DFT results

[PET-OMat-S (machine-learned potential)] Co2LiO2S2 (space group Cm), +0.8% biaxial strain in the (001) plane: volume = 12.5 Å³/atom
[DFT-PBEsol] berthierite (FeSb2S4) (space group Pnma), -2.4% uniaxial strain along [100], other dimensions held (remark: doubtful: the gap is so narrow that the bands may be crossed or inverted): calculated band gap = 0.09 eV
[DFT-PBEsol] SnPb4Ge5 (space group Imm2): density = 7.066 g/cm³, mean distance to the nearest neighbour = 2.700 Å, lattice constant a = 4.435 Å, lattice constant b = 22.14 Å, lattice constant c = 6.275 Å, mean distance from the Pb site to its 4 nearest neighbours = 2.727 Å
[MACE-MPA-0 (machine-learned potential)] NaNb2O6Sc (space group P4/mmm): volume = 12.8 Å³/atom
[rev-vdW-DF2] Ge2Sc2Te5 (space group P-3m1), -3.6% uniaxial strain along [0001]: calculated band gap = 0.60 eV
[GW (G0W0@PBE)] Ge2Sc2Se5 (space group P-3m1): calculated band gap = 1.09 eV
[DFT-PBEsol] CTiW (space group R3m): density of states within about 0.2 eV of the Fermi level = 0.703 states/eV per atom, mean Fermi velocity = 2.597 10⁵ m/s
[DFT-PBEsol] Sn4GeSi3 (space group R3m), -1% biaxial strain in the (0001) plane: volume = 26.8 Å³/atom
[DFT-PBE] bcc Fe, +2% biaxial strain in the (001) plane, other dimensions held: density of states within about 0.2 eV of the Fermi level = 1.008 states/eV per atom, mean Fermi velocity = 3.743 10⁵ m/s, largest spin moment on one atom = 2.263 μB, mean in-plane stress, positive in tension = 7.640 GPa [measured: unstrained Fe (bcc, Im-3m): ordered moment 2.2 μB (for Fe, 0 K, neutron diffraction)]
[PET-MAD-S 1.6 (machine-learned potential)] HfPb3S9Zr2 (space group Cmmm): formation energy = -1.19 eV/atom
[PET-MAD-S 1.6 (machine-learned potential)] GeSi6Sn (space group Pm), +1.5% uniaxial strain along [010]: energy relative to the unstrained cell = 1.694 meV/atom, uniaxial stress, positive in tension = 1.663 GPa
[TPSS] Mo3Nb (space group Cmmm): density of states within about 0.2 eV of the Fermi level = 0.493 states/eV per atom, mean Fermi velocity = 7.187 10⁵ m/s
[PET-OMat-S (machine-learned potential)] MgHg4Se3Te2 (space group R3m): formation energy = -0.35 eV/atom
[DFT-PBEsol] K3Mo2O7Br (space group P63/mmc): volume = 18.6 Å³/atom
[DFT-PBE] BGaP2 (space group R3m), -0.8% biaxial strain in the (0001) plane: volume = 15.9 Å³/atom
[PET-OMat-S (machine-learned potential)] AlPtY (space group P-62m): elastic constant C44 = 52.02 GPa, Poisson's ratio (Hill average) = 0.354, longitudinal speed of sound in a polycrystal = 4.197 km/s, transverse speed of sound in a polycrystal = 1.996 km/s, elastic Debye temperature = 246.7 K
[r2SCAN+rVV10] IrRu (space group P-6m2), -3% biaxial strain in the (0001) plane: density of states within about 0.2 eV of the Fermi level = 0.864 states/eV per atom, mean Fermi velocity = 6.103 10⁵ m/s, energy relative to the unstrained cell = 68.05 meV/atom, mean in-plane stress, positive in tension = -28.05 GPa
[DFT-PBEsol] O3-CoNaO2 (space group R-3m), +3% uniaxial strain along [1-100] (remark: doubtful): mean electronic relative permittivity = 8.523, long-wavelength refractive index (mean over directions) = 2.920
[MACE-MPA-0 (machine-learned potential)] CuO8ScW2 (space group P2): volume = 12.1 Å³/atom
[DFT-PBE] Fe3SiSn (space group R3m), +2% biaxial strain in the (0001) plane: volume = 14.8 Å³/atom
[PET-OMat-S (machine-learned potential)] AlSb (space group F-43m): bulk modulus = 49 GPa [measured: bulk modulus 58.2 GPa]
[DFT-PBEsol] Au5Pt6Zn (space group P-6m2), +1.6% biaxial strain in the (10-10) plane: volume = 16.0 Å³/atom
[DFT-PBEsol] AlAs4GaIn2 (space group P-4m2) (remark: without LO-TO splitting): highest zone-center phonon = 354 cm-1
[PET-OMat-S (machine-learned potential)] AlCN4Ti4 (space group R3m): formation energy = -1.40 eV/atom
[DFT (r2SCAN)] Ba3O9Ti2Zr (space group Pmm2): electron effective mass = 0.82 m_e
[PET-MAD-S 1.6 (machine-learned potential)] I2KTl (space group P-3m1): formation energy = -1.35 eV/atom
[DFT-PBE] Sn4Ge3C (space group P-43m), at 1.5 GPa: volume = 25.5 Å³/atom
[DFT-PBEsol] SSnTe, isolated sheet (remark: doubtful): work function = 4.95 eV
[LAK] FeNi (space group Pmmn): magnetic moment = 1.76 μB/atom [measured: Fe0.5Ni0.5 (alloy, Fm-3m): saturation moment per atom 1.69 μB (experimental value quoted from Swartzendruber et al.)]
[LAK] W3MoC4 (space group Amm2) (remark: doubtful: it includes the strain energy of another functional's geometry): formation energy = -0.12 eV/atom
[PBE+D3(BJ)] As2Sb2Se3Te3 (space group Pm): formation energy = -0.08 eV/atom
[DFT-PBEsol] SeTeZn2 (space group P-4m2) (remark: doubtful): mean electronic relative permittivity = 8.531, long-wavelength refractive index (mean over directions) = 2.921